DFT results

crystal	symmetry	functional	volume [Å^3/atom]	measured
tetragonal Mg2FeH5	I4/mmm, #139	DFT (r2SCAN)	8	-
monoclinic LaRhSn	C2/m, #12	DFT (r2SCAN)	24	-
tetragonal Zn4TlP3	P4/mmm, #123	DFT (r2SCAN)	20	-
orthorhombic Lu2H2TeSe	Pmc2_1, #26	DFT (r2SCAN)	17	-
trigonal Cu3ScSe3	P-31m, #162	DFT (r2SCAN)	18	-
Sr2CoFeO6	P4/mmm	DFT (r2SCAN)	11	-
rhombohedral FeO2	R3, #146	DFT (r2SCAN)	10	FeO2 (P1): volume 14.21 Å³/atom (diffraction)
triclinic CdAuF7	P-1, #2	DFT (r2SCAN)	13	-
tetragonal Sr2ThO4	I4/mmm, #139	r2SCAN+rVV10	19	-
tetragonal MgZn2MnTe4	I-42m, #121	r2SCAN+rVV10	30	-
hexagonal AcCl3	P6_3/m, #176	r2SCAN+rVV10	29	volume 28.74 Å³/atom (diffraction)
trigonal AgCd	P31m, #157	DFT (r2SCAN)	19	AgCd (Pm-3m): volume 18.46 Å³/atom (diffraction)
orthorhombic NaBC5	Imm2, #44	DFT (r2SCAN)	11	-
CuBe3	P63/mmc	DFT (r2SCAN)	9	-
monoclinic FeF2	C2/m, #12	r2SCAN+U	13	FeF2 (P42/mnm): volume 12.16 Å³/atom (diffraction)
AlSbO4	P21/c	DFT-PBE	11	-
tetragonal Cs2(N3)Br	P4/mmm, #123	r2SCAN+rVV10	28	-
cubic Mg3NF3	Pm-3m, #221	DFT-PBE	11	volume 10.71 Å³/atom (diffraction)
tetragonal NbB	I4_1/amd, #141	DFT (r2SCAN)	11	NbB (Cmcm): volume 11.39 Å³/atom (diffraction)
rhombohedral Pd2PtAg	R-3m, #166	DFT (r2SCAN)	15	-
CeAl	Pm-3m	DFT (r2SCAN)	26	-
rhombohedral LiMnPO4·6H2O	R3, #146	r2SCAN+U+rVV10	8	-
monoclinic Cs2Nb3Tc3S6	Pm, #6	r2SCAN+rVV10	24	-
Ba4Sr2Ta2O11	Cm	DFT (r2SCAN)	17	-
monoclinic BiCdO2Br	C2/m, #12	DFT (r2SCAN)	20	-
C11b NbSi2	I4/mmm, #139	DFT-PBE	15	NbSi2 (P6222): volume 14.60 Å³/atom (diffraction)
tetragonal Sc2HfWOs2	P4/mmm, #123	DFT (r2SCAN)	18	-
cubic MnPaF6	Fm-3m, #225	r2SCAN+U	20	-
monoclinic Fe(OH)3	Cc, #9	r2SCAN+rVV10	7	-
monoclinic Zn2Mn3O8	C2/m, #12	r2SCAN+U	10	-
tetragonal Ti2Tc	I4/mmm, #139	DFT (r2SCAN)	16	-
cubic Ba2YNbO6	Fm-3m, #225	DFT (r2SCAN)	15	volume 14.99 Å³/atom (diffraction)